DFT results

Ru3Ni3P4 (ruthenium nickel phosphide) (#25) was studied in DFT (r2SCAN), where its net magnetic moment equals 0.10 μB/atom. Hf2CN (R-3m) was studied in DFT (PBE), where its density of states within about 0.2 eV of the Fermi level equals 0.228 states/eV per atom and its mean Fermi velocity equals 8.951 10⁵ m/s. Within DFT (PBEsol), full-Heusler CrCo2Al (+2.4% (001) biaxial strain) is found to have a volume of 11.4 Å³/atom. Within DFT (PBEsol), Na6NAs (P-6m2) is found to have a volume of 20.8 Å³/atom. SiC3 (#44) (uniaxial strain ε = +2% along [100]) was studied in GLLB-SC, where its hole mass (harmonic mean over directions) equals 0.594 m_e. GeTi3O8 (#143) was studied in MACE-MPA-0 (machine-learned potential), where its formation energy equals -2.82 eV/atom. Within WC, CoAu2InSb (cobalt gold indium antimonide) (#156) is found to have a computed band gap of 0.00 eV. HfZr3O8 (P1) (-1.5% biaxial strain in the (001) plane) was studied in HSE06@PBE, where its computed smallest direct gap equals 5.776 eV. Within DFT (PBE), Zn2SeTe (R3m) (remark: without LO-TO splitting) is found to have a highest zone-center phonon frequency of 199 cm-1. tetragonal Mn2Sb (P4/nmm) was studied in SevenNet-l3i5 (machine-learned potential), where its volume equals 16.6 Å³/atom. Experiment gives it a volume of 18.17 Å³/atom (diffraction). high quartz (SiO2) (+1.2% (10-10) biaxial strain) was studied in GLLB-SC (remark: doubtful: the differences between the cells may be largely numerical noise or rounding), where its mean electron effective mass equals 0.57 m_e. In the lab, SiO2 (amorphous) shows an electron mass of 0.5 m_e (film, tunnelling effective mass, thermally grown thin oxide, Fowler-Nordheim tunnelling). Within DFT (PBEsol), intermetallic Fe2CoNi (#10) (uniaxial strain ε = +1% along [010]) is found to have a lattice constant a of 2.408 Å, a lattice constant b of 3.970 Å, a lattice constant c of 4.612 Å, a density of 8.744 g/cm³, a mean distance to the nearest neighbour of 2.406 Å and a shortest distance from Ni to its first shell of neighbours of 2.408 Å. Within optB88-vdW, Co2PdNi (P21/m) (remark: doubtful: it includes the strain energy of another functional's geometry) is found to have a formation energy of 0.08 eV/atom. Within DFT (PBEsol), Ag3PS4 (#31) is found to have a formation energy of -0.20 eV/atom. Within BLYP, a freestanding sheet of VReS4 (vanadium rhenium sulfide) (in-plane strain: -2%, biaxial) is found to have an electron affinity of 4.02 eV. ZrTa3Nb4N8 (P3m1) (at 12 GPa) was studied in DFT-LDA, where its density of states within about 0.4 eV of the Fermi level equals 0.225 states/eV per atom.